DFT (r2SCAN) run on Zr₂₁S₈ (110) surface [I4/m, no. 87], Zr termination above S and 3 Zr and, on the other side, S termination above Zr finished: average surface energy of the two slab faces = 1.55 J/m2, average tensile surface stress (τ11 + τ22)/2 = 1.3 N/m
DFT (r2SCAN) run on UPS [P4/nmm, no. 129] finished: volume = 20.0 Å³/atom; vs experiment: volume = 19.34 Å³/atom (diffraction)
r2SCAN with HSE06 band edges run on BaBPO5 [P3221], Be on B's site, in the growth that favours it most (remark: further charges may be stable) finished: defect formation energy at mid-gap = -0.92 eV
DFT (r2SCAN) run on CuAu-type In₀.₅Ga₀.₅As, Te substitutional on As adjacent to a S substitutional on As, long-range-ordered alloy finished: E_bind for S_As (q = +1) + Te_As (q = +1) ⇌ (S_As-Te_As) (q = +2) (isolated defects minus complex) = -0.24 eV
DFT (r2SCAN) run on Tl₂Ba (101̄0) surface [P6₃/mmc, no. 194], half a plane of Ba termination above Tl finished: surface energy = 0.69 J/m2
r2SCAN+rVV10 run on Ba3LaTe4 [Cmmm], (201) surface, ending in Te over Ba3LaTe2 finished: WF = 2.43 eV
r2SCAN with HSE06 band edges run on zircon-type scandium vanadate [I4₁/amd, no. 141], F substitutional on O (remark: further charges may be stable) finished: (+1/0) charge transition level above the VBM = 3.02 eV, donor ionization energy (+1/0) = 1.14 eV
DFT (r2SCAN) run on NiPd2 [I4/mmm], (101) surface, ending in Pd over Pd finished: WF = 4.66 eV
DFT (r2SCAN) run on α-quartz germanium dioxide, Si substitutional on Ge adjacent to an Al substitutional on Ge finished: (+1/0) charge transition level above the VBM = -0.07 eV, acceptor ionization energy (0/-1) = 0.87 eV
r2SCAN+U run on MoYO₄ (010) surface [C2/c, no. 15], 2 O termination above Y finished: position of filled surface states above the valence band edge = 0.41 eV, direction-averaged surface stress (tensile positive) = 0.7 N/m
DFT (r2SCAN) run on Ti₃CO₃ (001) surface [P2₁/m, no. 11], TiO₂ termination above Ti₂C finished: surface energy = 0.84 J/m2
hybrid DFT (HSE06) run on BaAu2F12 [P-4m2] finished: calculated bandgap in the monolayer limit = 4.40 eV